Calculated properties

Compound; Symmetry; System; Theory; Remark; Result; experiment
(0001)-oriented TaGe2 surface; No. 180; 4.5 Å thick film; DFT-r2SCAN; doubtful: it includes the strain energy of another functional's geometry; surface energy 1.7 J/m2; -
SiGe; P-3m1; (11-20) surface, 11.9 Å film, hydrogen-capped; DFT-PBE; -; "distance between the film's outermost nuclei other than H 10.00 Å; shortest distance between two atoms other than H 2.365 Å"; -
ScInN2; No. 123; -; DFT-PBE; -; "lattice constant a 3.252 Å; lattice constant c 4.655 Å; density 6.334 g/cm³; mean distance to the nearest neighbour 2.299 Å; mean distance from In to its 6 nearest neighbours 2.309 Å"; -
(100)-oriented BaBiO2Br surface; No. 107; 6.1 Å thick film; DFT-HSE06; -; electron affinity 3.0 eV; -
HfTiZr2O8; No. 21; neutral oxygen-site vacancy (next to 1 Hf and 2 Zr), pure-element reservoirs, 36-atom supercell; DFT-PBEsol; -; formation energy 6.5 eV; -
CdSn3O4; No. 38; -; DFT (LDA); -; formation energy -1.2 eV/atom; -
Ta2Nb2AsP3; Pmm2; -; WC; -; density of states within about 0.4 eV of the Fermi level 0.231 states/eV per atom; -
WS2; No. 194; 2D slab, 2-layer slab; PBE+D3(BJ); -; "mean distance to the nearest neighbour 2.409 Å; height between the outermost atoms 9.236 Å; mean spacing of the layers 6.085 Å"; -
Ag2O; P42/nnm; under -0.8% of biaxial strain in the (001) plane; DFT-HSE06; -; "theoretical widest gap near the Fermi level 1.210 eV; theoretical gap between filled and empty levels 1.210 eV"; unstrained Ag2O (Pn-3m): band gap = 1.35 eV (approximate)
PtPdSi2; No. 11; -; DFT-PBE; -; shortest distance between two atoms 2.443 Å; -
(010)-oriented W3GeSi5 surface; No. 8; 6.8 Å thick film; DFT-PBEsol; -; "mean distance to the nearest neighbour 2.529 Å; distance between the film's outermost nuclei 5.023 Å; shortest distance between two atoms 2.487 Å"; -
Ni2In3; No. 164; neutral nickel-site vacancy, supercell of 30 atoms; DFT-PBEsol; -; density of states within about 0.4 eV of the Fermi level 0.364 states/eV per atom; -
(100)-oriented anti-K2NiF4-type Ca4Bi2O surface; -; 11.8 Å thick film; DFT-PBEsol; -; surface energy 0.9 J/m2; -
MoSeTe; No. 62; 2D slab, 3-layer slab; rVV10; -; ionization energy 5.0 eV; -
rock-salt NaF; Fm-3m; (001) surface, 11.3 Å film; DFT (LDA); -; electron affinity 1.2 eV; -
(101)-oriented BaFe2P2 surface; No. 139; 14.5 Å thick film; revPBE; doubtful; work function 4.0 eV; -
1T-TiTe2; P-3m1; sheet, 1 layer; PBE+D3(BJ); -; density of states within about 0.2 eV of the Fermi level 0.496 states/eV per atom; -
(110)-oriented cubic AlN surface; No. 216; 15.5 Å thick film; RPBE; -; theoretical smallest direct gap 2.992 eV; AlN (F-43m): smallest direct gap = 5.93 eV (film, spectroscopic ellipsometry)
(001)-oriented MoCr2Ge6 surface; No. 21; 20.0 Å thick film; DFT-r2SCAN; doubtful; surface energy 1.2 J/m2; -
Bi3SbSe2Te4; Cm; neutral Se vacancy (site 2 of 2), 30-atom cell, from the pure elements; DFT-PBEsol; doubtful: it includes the strain energy of another functional's geometry; formation energy 1.7 eV; -
(110)-oriented Rb4HCl3 surface; No. 123; 6.5 Å thick film; DFT-PBEsol; -; "distance between the film's outermost nuclei 3.267 Å; shortest distance between two atoms 2.825 Å"; -
(110)-oriented CoCuAl2 surface; No. 123; 8.2 Å thick film; MACE-MPA-0 (machine-learned potential); -; surface energy 1.5 J/m2; -
(11-20)-oriented HgZnS2 surface; No. 156; 4.0 Å thick film; DFT-PBE; -; surface energy 0.1 J/m2; -
W2MoSi6; C222; V substituting for Mo, 1 in 4; DFT (LDA); -; "lattice constant a 4.554 Å; lattice constant b 7.902 Å; lattice constant c 6.514 Å; mean distance from the doped site to its 10 nearest neighbours 2.561 Å; change in volume per atom -0.486 %"; -
CdZn3O4; P3m1; (11-20) surface, 8.4 Å film; DFT-PBE; -; electron affinity 4.9 eV; -
(10-11)-oriented Au4Ag surface; No. 166; 7.6 Å thick film; PBE+D4; doubtful: it includes the strain energy of another functional's geometry; surface energy 1.5 J/m2; -
Hf3ZrN4Cl4; No. 8; 2D slab, 2-layer slab; PBE+D3(BJ); -; mean electron effective mass 0.63 m_e; -
ScTaGaAl; Pmm2; (110) surface, 4.7 Å film; DFT-PBE; -; work function 4.0 eV; -
Mg5AgAuZn5; No. 6; -; DFT-PBEsol; -; volume 18 Å³/atom; -
AgCrSeTe; No. 160; -; PET-OMat-S (machine-learned potential); -; "elastic constant C44 2.60 GPa; Poisson's ratio (Hill average) 0.455; longitudinal speed of sound in a polycrystal 2.970 km/s; transverse speed of sound in a polycrystal 0.858 km/s; elastic Debye temperature 95.97 K"; -
LiAlS2; No. 156; neutral lithium self-interstitial, pure-element reservoirs, 36-atom supercell; DFT-PBEsol; doubtful; formation energy -0.2 eV; -
ScVB2; No. 11; -; DFT-PBEsol; -; volume 11 Å³/atom; -